{"compound": "alpha-NaS", "method": "PET-OMAD-S (machine-learned potential)", "cell volume per atom [Å^3/atom]": 22, "experiment": "NaS (R-3m): volume = 26.23 Å³/atom (diffraction)"}